First-principles data

When Co2NiCu (Cm) is calculated with MACE-MPA-0 (machine-learned potential) (remark: without LO-TO splitting), the highest Γ-point phonon frequency is 263 1/cm.

We ran PBEsol on LaPdSb2 (P4/nmm) and found that its density of states within about 0.2 eV of the Fermi energy is 0.667 states/eV per atom.

When Hf<sub>4</sub>ZrCN<sub>4</sub> (R3m) (+1% biaxial strain parallel to (0001)) is calculated with PBE, the volume is 12.1 Å³ per atom.

When GaB<sub>2</sub>N<sub>3</sub> (P3m1) is calculated with LDA, the volume is 7.5 Å³ per atom.

When K<sub>2</sub>Au<sub>2</sub>I<sub>3</sub>F<sub>3</sub> (Fmm2) is calculated with WC, the computed smallest direct gap is 0.655 eV.

We ran HSE06 on HgZnSe2 (P63mc) (P3m1 order with 50% unlike pairs) (remark: doubtful: it includes the strain energy of another functional's geometry) and found that its relative energy taking the P3m1 atomic ordering with 25% unlike-species pairs as zero is 0.782 meV/atom.

When LaZn<sub>5</sub> (P6/mmm) is calculated with PET-OMAD-S (machine-learned potential), the volume is 17.3 Å³ per atom. Experiment gives LaZn5 (P6/mmm) a volume of 18.36 Å³/atom (296 K, diffraction).

We ran rVV10 on Cd<sub>3</sub>Sn<sub>2</sub>MgO<sub>6</sub> (P4mm) (under 3 GPa pressure) and found that its unit cell dimension a is 4.088 Å, its c lattice constant is 11.07 Å, its ρ is 6.237 g/cm^3, its mean nearest-neighbour (NN) spacing is 2.209 Å, its shortest Cd–neighbor distance in the first coordination shell is 2.192 Å and its maximum first-shell bond length around cadmium is 2.258 Å.

When Ba2TiSnO6 (P4/mmm) (+1.5% biaxial strain in the (110) plane) is calculated with PET-OMAD-S (machine-learned potential), the strain-induced change in total energy is 5.572 meV/atom and the average in-plane stress (σ<sub>xx</sub> + σ<sub>yy</sub>)/2 (tensile > 0) is 4.355 GPa.

We ran PBE on a free-standing 2D crystal of VWS2Se2 (with the lattice vectors of NbWS2Se2) and found that its vacuum work function is 5.57 eV.

We ran PBEsol+D3(BJ) on Na<sub>2</sub>LiF<sub>3</sub> (P-3m1) (+2% biaxial strain parallel to (0001)) and found that its strain-induced change in total energy is 3.062 meV/atom and its average in-plane stress (σ<sub>xx</sub> + σ<sub>yy</sub>)/2 (tensile > 0) is 2.208 GPa.

We ran PET-OMat-S (machine-learned potential) on CoNiCu (P3m1) and found that its bulk modulus B<sub>0</sub> is 177 GPa.

When brownmillerite Sr2In2O5 (Ima2) (-3% uniaxial strain along [001]) is calculated with HSE06, the computed smallest direct gap is 2.138 eV.

When Rb<sub>4</sub>GaVF<sub>12</sub> (P-3m1) is calculated with PBEsol (remark: doubtful), the m<sub>h</sub>* (harmonic average over directions) is 6.411 mₑ.

When ZrCuSi<sub>2</sub> (P4/nmm) (-3% biaxial strain parallel to (001)) is calculated with PW91, the density of states within about 0.2 eV of the Fermi energy is 0.347 states/eV per atom.

When Al2PSb (P-4m2) is calculated with PBEsol, the lowest zone-center optical phonon frequency (negative if imaginary) is 91.31 1/cm.